Computed values

Formula & Symmetry & Theory & Shear modulus [GPa] & Young's modulus [GPa] & measured \\
\hline
GaMgSbSe & Pmn21, orthorhombic & r²SCAN+rVV10 & 23 & 61 & - \\
RaTaO3 & Pm-3m & r2SCAN & 104 & 265 & - \\
N8Sc3TaZr3 & P2/m, monoclinic & r2SCAN & 152 & 369 & - \\
Be2CoNi & P4/mmm, tetragonal & r²SCAN+rVV10 & 139 & 341 & - \\
AsGe3Si2 & R-3m, rhombohedral & r²SCAN+D4 & 40 & 95 & - \\
O4SiV2 & Pmma, orthorhombic & r²SCAN+U & 99 & 254 & - \\
Al2SeSi & I-42d, tetragonal & r²SCAN+rVV10 & 36 & 91 & - \\
Zn4Sb2Te3 & P21212 & r²SCAN+rVV10 & 23 & 60 & - \\
CoNi4Si8Zn2 & C2/m, monoclinic & r2SCAN & 55 & 149 & - \\
N3ThV & R3c, rhombohedral & r2SCAN & 66 & 175 & - \\
PdTe2 & Pnma, orthorhombic & PBEsol & 29 & 76 & - \\
Ag2LiO3 & Pmmn, orthorhombic & r2SCAN & 32 & 86 & - \\
chalcopyrite ZnGeAs2 & I-42d & r2SCAN & 44 & 109 & - \\
CaMn3O4 & Pm-3m & r²SCAN+U & 77 & 197 & - \\
Co2SnTeZr2 & I-42d, tetragonal & r²SCAN+rVV10 & 84 & 211 & - \\
AsCd2I & P3m1, trigonal & r²SCAN+rVV10 & 9 & 23 & - \\
TiB12 & Fm-3m & r2SCAN & 193 & 453 & - \\
AlBiMg2Te2 & P3m1, trigonal & r²SCAN+rVV10 & 16 & 43 & - \\
KLuPt2 & R-3m & r²SCAN+rVV10 & 18 & 45 & - \\
Al4GaSb5 & I-4, tetragonal & r2SCAN & 33 & 82 & - \\
Ag2CdGeTe4 & I-4, tetragonal & r²SCAN+rVV10 & 14 & 37 & - \\
HfS12Tb7 & Pnnm, orthorhombic & r²SCAN+rVV10 & 47 & 119 & - \\
AlKSb4 & Pnma, orthorhombic & r²SCAN+rVV10 & 18 & 44 & - \\
wurtzite HgTe & - & r²SCAN+rVV10 & 13 & 35 & HgTe (F-43m): shear modulus = 14.7 GPa, Young's modulus = 39.4 GPa (290 K, Hill average from single-crystal stiffnesses) \\
Cd2NiO4 & C2/m, monoclinic & r²SCAN+U & 37 & 102 & - \\
Ba2NbO6Ta & Fm-3m, cubic & r2SCAN & 95 & 238 & - \\
Mo2O7Sr & P21/c, monoclinic & r2SCAN & 7 & 16 & - \\
Bi5K11O12 & Cm, monoclinic & r²SCAN+rVV10 & 17 & 44 & - \\
Ag3Sb3Te2 & P4/mmm, tetragonal & r2SCAN & 15 & 43 & - \\
antiperovskite AuK3O & - & r2SCAN & 13 & 33 & - \\
CrCuS4Ti & P4122, tetragonal & r²SCAN+rVV10 & 42 & 111 & - \\
Ta2Cr4Si5 & Ibam & r2SCAN & 131 & 314 & - \\